Crystal; Space group; System; Theory; Remark; Result; measured
mercury selenide; Pnma; neutral Se_Hg, 32-atom cell; HSE06+D3(BJ); -; "calculated widest band gap in the vicinity of the Fermi level 0.874 eV; calculated E_gap (HOMO-LUMO) 0.874 eV"; undoped HgSe (F-43m): band gap 0.0 eV (zero-gap material)
CdSiPAs; I2_12_12_1; Bi_As, 25% Bi; DFT (PBEsol); -; "calculated widest band gap in the vicinity of the Fermi level 0.671 eV; calculated E_gap (HOMO-LUMO) 0.671 eV"; -
potassium hexafluoroosmate(V); R-3; neutral V_F, 24-atom cell; DSH; -; "calculated widest band gap in the vicinity of the Fermi level 4.663 eV; calculated E_gap (HOMO-LUMO) 4.663 eV; M_tot per cell 8 μ_B; maximum atom-resolved spin moment 2.524 μ_B"; -
TlRbC2O6; R-3; neutral V_C, 30-atom cell; DFT (PBEsol); doubtful; calculated widest band gap in the vicinity of the Fermi level 2.247 eV; -
ZnK2Cs2Sb2; R-3m; neutral Sb_Zn, 28-atom cell; DFT (PBEsol); doubtful; calculated widest band gap in the vicinity of the Fermi level 0.402 eV; -
OsSi2; Cmce; Co substituting for Os (site 1 of 2), 1 in 16; hybrid DFT (HSE06); -; "calculated widest band gap in the vicinity of the Fermi level 0.554 eV; calculated E_gap (HOMO-LUMO) 0.364 eV; M_tot per cell 1 μ_B; maximum atom-resolved spin moment 1.003 μ_B"; undoped OsSi2 (Cmce): band gap 1.4 eV (thermal activation of high-temperature resistivity)
ZnNa2O2; P2_1/c; -; hybrid DFT (HSE06); -; "calculated widest band gap in the vicinity of the Fermi level 3.086 eV; calculated E_gap (HOMO-LUMO) 3.086 eV"; -
Ni3Se4O10Cl2; C2/m; neutral V_Ni (site 2 of 2), 38-atom cell; hybrid DFT (HSE06); not the ground state; "calculated widest band gap in the vicinity of the Fermi level 2.275 eV; calculated E_gap (HOMO-LUMO) 1.129 eV; M_tot per cell 8 μ_B; maximum atom-resolved spin moment 1.747 μ_B"; -
2H-barium nickelate; -; -; hybrid DFT (HSE06); -; "calculated widest band gap in the vicinity of the Fermi level 3.329 eV; calculated E_gap (HOMO-LUMO) 3.329 eV"; -
CaWO4; P2/c; Sr substituting for Ca, 1 in 4; hybrid DFT (HSE06); -; "calculated widest band gap in the vicinity of the Fermi level 4.936 eV; calculated E_gap (HOMO-LUMO) 4.936 eV"; -
FeK3O2; P4_12_12; -; GW (G0W0@r2SCAN); -; "calculated widest band gap in the vicinity of the Fermi level 2.630 eV; calculated E_gap (HOMO-LUMO) 2.630 eV"; -
Na2SrThTe4; P2/m; Cl substituting for Te (next to 3 Na, 1 Sr and 2 Th), 1 in 16; LC-ωPBE; doubtful; calculated widest band gap in the vicinity of the Fermi level 4.652 eV; -
LiNbO3-type zinc metatitanate; -; Mo_Zn, 1 in 8; hybrid DFT (HSE06); -; "calculated widest band gap in the vicinity of the Fermi level 2.204 eV; calculated E_gap (HOMO-LUMO) 1.466 eV; M_tot per cell 2 μ_B"; undoped ZnTiO3 (R-3): band gap 3.1 eV
Ga3AlP2As2; Amm2; Sb substituting for As, 1 in 8; r2SCANh; -; "calculated widest band gap in the vicinity of the Fermi level 1.867 eV; calculated E_gap (HOMO-LUMO) 1.867 eV"; -
elpasolite BiNaCs2F6; -; -; HSEsol; -; "calculated widest band gap in the vicinity of the Fermi level 6.355 eV; calculated E_gap (HOMO-LUMO) 6.355 eV"; -
NaKS; Pnma; -; DFT (LDA); -; "calculated widest band gap in the vicinity of the Fermi level 2.329 eV; calculated E_gap (HOMO-LUMO) 2.329 eV"; -